First-principles data

Within N12, Be4Se3O (P-43m) (+2% uniaxial strain along [110]) is found to have a static dielectric constant of 8.5.

Within r2SCAN+D3(BJ)-ATM, 2H-CuAlO2 (P63/mmc) is found to have a static dielectric constant of 9.0. When CuAlO2 (R-3m) is measured, the static permittivity is 5.5 (single crystal, along c, polarized infrared reflectance).

Within DFT-r2SCAN, LiAgAl2S4 (I-42m) is found to have a static dielectric constant of 7.0.

Within DFT (LDA), Al5P2AsN2 (I-4m2) is found to have a static dielectric constant of 12.6.

Within DFT-r2SCAN, Ca2ZrO4 (Pbam) is found to have a static dielectric constant of 18.5.

Within DFT-r2SCAN, Cd2Zn4SeS5 (P1) (uniaxial strain ∥ [001]: +3%, transverse dimensions constant) is found to have a static dielectric constant of 9.5.

Ba2CdH6 (P-3m1) (with the lattice vectors of Ba2MgH6) was studied in DFT-r2SCAN, where its static dielectric constant equals 16.9.

Cs2CaMg2S4 (C2/m) was studied in DFT-r2SCAN, where its static dielectric constant equals 8.5.

ordered CdAs1.5P0.5 (C2) was studied in DFT-PBEsol (remark: doubtful), where its static dielectric constant equals 19.7.

Ga2O3 (Pnma) was studied in DFT-r2SCAN (remark: doubtful: the cells may differ in a second way, such as a distortion that only some of them made, so their differences needn't come from the stated change), where its static dielectric constant equals 8.1. In the lab, Ga2O3 (β, monoclinic, C2/m) shows a static permittivity of 10.

Within DFT-r2SCAN, Lu2BiAsO8 (C2) (with the lattice vectors of Lu2BiSbO8) is found to have a static dielectric constant of 16.4.

layered lithium niobite was studied in SOGGA, where its static dielectric constant equals 14.2.

Within DFT-PBEsol, MgCN2 (magnesium carbodiimide) (R-3m) (applied [11-20]–[1-100] shear of +1.5%) is found to have a static dielectric constant of 8.5.

Within DFT-PBEsol, MgCd3SeTe3 (Amm2) (remark: doubtful) is found to have a static dielectric constant of 11.9.

Within DFT-PBEsol, RbLiMg3O4 (Cm) is found to have a static dielectric constant of 9.2.

Rb2CdF2Cl2 (I4/mmm) was studied in DFT-PBEsol, where its static dielectric constant equals 7.2.

MgZn2Sc2O6 (R3m) (with the lattice vectors of MgZn2In2O6) was studied in DFT-r2SCAN, where its static dielectric constant equals 17.2.

Within DFT-r2SCAN, InB4PAs4 (I-4) is found to have a static dielectric constant of 11.6.

Cs2MgBr4 (I4/mmm) was studied in DFT-PBEsol, where its static dielectric constant equals 7.7.

Within DFT-r2SCAN, YGa3N4 (Pmm2) is found to have a static dielectric constant of 11.7.

Within DFT (LDA), LiO (dilithium peroxide) (P4_2/mnm) (at 3 gigapascals) is found to have a static dielectric constant of 6.6.

BaZnS2O8 (R-3) was studied in DFT-r2SCAN, where its static dielectric constant equals 8.7.

Within DFT-PBEsol, Ga2S2Te (I4_1md) ((110) biaxial strain, ε = +1.5%) is found to have a static dielectric constant of 9.4.

Within DFT-PBEsol, 33R-carborundum ((11-20) biaxial strain, ε = -1%) is found to have a static dielectric constant of 10.5. In experiments on unstrained SiC (phase not stated, 6-layer polytype), the static permittivity is 9.7 (given for both 3C and 6H polytypes).

Within DFT (LDA), Mg6TiO8 (Fm-3m) is found to have a static dielectric constant of 12.2.

BaCaCdSe3 (Cmcm) (with the lattice vectors of BaCaCdS3) was studied in DFT-r2SCAN, where its static dielectric constant equals 11.5.

Within DFT-PBEsol, BaCaPBr (R-3m) is found to have a static dielectric constant of 11.6.

SrH2PbO2BrCl (Cm) (+1% axial strain in the [100] direction) was studied in DFT-PBEsol, where its static dielectric constant equals 13.9.

Ba2MgS2Br2 (I4/mmm) (+2% (100) biaxial strain, out-of-plane dimension fixed) was studied in DFT-r2SCAN, where its static dielectric constant equals 16.7.

Au2Al2Se3S (P1) was studied in DFT-PBEsol (remark: doubtful), where its static dielectric constant equals 14.0.

CuMg2AlS4 (I-42m) was studied in DFT-r2SCAN, where its static dielectric constant equals 7.0.

Zn2GeO4 (zinc orthogermanate) (I-42d) (at 9 gigapascals) was studied in DFT-r2SCAN, where its static dielectric constant equals 11.7. Experiment gives Zn2GeO4 (R-3) at ambient pressure a static permittivity of 7.02 (polycrystal, infrared dispersion analysis).